Computed values

HSE run on Ba2TiO4 (I4/mmm), on the lattice of Ba2HfO4 finished: computed band gap = 3.12 eV
GGA-PBE run on InPS4 (I-4), +3% uniaxial strain along [100], other dimensions held finished: ε_s = 8.9
DFT-LDA run on BiInSeTe2 (R3m) finished: formation energy from the elements = -0.29 eV/atom
r²SCAN run on AlYLa2O6 (Pm) (remark: doubtful: it includes the strain energy of another functional's geometry) finished: formation energy from the elements = -3.58 eV/atom
GGA-PBE run on InAlN2 (R3m) finished: V/N = 13.2 Å^3/atom
GW (G₀W₀@PBE) run on zincblende MgSe finished: computed smallest valence-to-conduction band gap at the same k-point = 4.163 eV; vs lab value: band gap 4.0 eV (zincblende)
DFT-LDA run on Sc2GaAlO6 (R3) (remark: doubtful: it includes the strain energy of another functional's geometry) finished: formation energy from the elements = -3.32 eV/atom
HSE run on AgNaClI (P4/mmm) finished: computed band gap = 1.38 eV
GGA-PBE run on Sc3InAlN5 (R3m), +2% uniaxial strain along [1-100], other dimensions held finished: directionally averaged hole effective mass (harmonic mean) = 0.649 m0, energy relative to the unstrained structure = 4.968 meV/atom, uniaxial stress (tension positive) = 7.211 GPa
GGA-PBEsol run on cubic perovskite RuBaO3 finished: density = 7.509 g/cm³, average nearest-neighbor distance = 2.158 Å, lattice parameter a = 3.986 Å, average Ba-site bond length (12 nearest neighbors) = 2.819 Å; vs lab value: a = 4.006 Å (powder X-ray diffraction)
HSE06@PBE run on Sr2HfPbO6 (Fm-3m) finished: computed band gap = 4.30 eV
DFT-LDA run on Cs2TaNbO6 (Pmm2) (remark: doubtful: it includes the strain energy of another functional's geometry) finished: formation energy from the elements = -2.85 eV/atom
GGA-PBE run on wurtzite GaP finished: V/N = 21.3 Å^3/atom; vs lab value: GaP (F-43m): volume 20.24 Å³/atom (diffraction)
r²SCAN run on Ni3GaN (Pm-3m), on the lattice of Mn3GaN finished: magnetic moment per atom = 0.00 μB per atom
HSE run on VNb4Se8 (P6_3/mmc), at 2 GPa finished: computed band gap = 0.00 eV
RPBE run on ZrHf5N6 (P-6m2) finished: DOS within ~0.4 eV of E_F = 0.243 states/eV per atom
GGA-PBEsol run on Li3KH8N4 (I-4), on the lattice of AgLi3H8N4 finished: average nearest-neighbor distance = 1.308 Å, average K-site bond length (14 nearest neighbors) = 2.677 Å
GGA-PBE run on TaScB2 (Pmn2_1) finished: DOS within ~0.2 eV of E_F = 0.510 states/eV per atom
GGA-PBEsol run on FeMn3Ge4 (R3), at 4 GPa finished: DOS within ~0.2 eV of E_F = 0.580 states/eV per atom, spin polarisation in the vicinity of the Fermi level = -44.96 %, largest local spin magnetic moment μ_spin = 1.962 Bohr magnetons
GGA-PBE run on Ni2Co3Si10 (C2/m), +3% uniaxial strain along [010], other dimensions held finished: DOS within ~0.4 eV of E_F = 0.242 states/eV per atom, uniaxial stress (tension positive) = 7.828 GPa
SevenNet-l3i5 (machine-learned potential) run on Co3Ni5Si8 (Pm) finished: modulus of rigidity (Hill average) = 45.26 GPa, aggregate Young's modulus Y (VRH) = 124.9 GPa, Poisson's ratio (Voigt–Reuss–Hill average) = 0.380, polycrystalline P-wave velocity = 6.250 km/s, transverse elastic wave velocity in the polycrystal = 2.752 km/s, θ_D from the mean sound velocity = 403.2 K
HSE run on CoBr2, free-standing 2D crystal finished: conduction band minimum below the vacuum level = 3.89 eV
GGA-PBE run on Sn4PbS5 (I4/mmm) finished: formation energy from the elements = -0.44 eV/atom
r²SCAN run on Zr3GeO8 (Pmmm) finished: density = 6.225 g/cm³, average nearest-neighbor distance = 2.128 Å, lattice parameter a = 3.572 Å, lattice parameter b = 5.023 Å, lattice parameter c = 7.052 Å, average Ge-site bond length (8 nearest neighbors) = 2.106 Å
r²SCAN run on TaRuS4 (P21/c) finished: DOS within ~0.4 eV of E_F = 0.438 states/eV per atom
GGA-PBEsol run on Cu4Co4YLaAs4 (Pm) finished: formation energy from the elements = -0.44 eV/atom
PET-OMat-S (machine-learned potential) run on BiCl3, free-standing 2D crystal, -1.2% biaxial strain in its plane finished: energy relative to the unstrained structure = 0.944 meV/atom, average in-plane stress σ_2D (+ tensile, − compressive) = -0.231 N/m
DFT-LDA run on Hf2ZrPb3O9 (P4/mmm), at 5 GPa finished: computed smallest valence-to-conduction band gap at the same k-point = 2.370 eV
GGA-PBEsol run on Ge5C7 (Cm) finished: V/N = 12.2 Å^3/atom
PW91 run on WCu2S2Se2, free-standing 2D crystal, -1.6% biaxial strain in its plane (remark: doubtful) finished: electron effective mass = 1.12 m0
GGA-PBE run on hexagonal ZrBaSe3 (P6_3/mmc) finished: V/N = 29.0 Å^3/atom
GGA-PBE run on Ir5NiIn2C2 (P4/mbm) finished: largest local spin magnetic moment μ_spin = 0.000 Bohr magnetons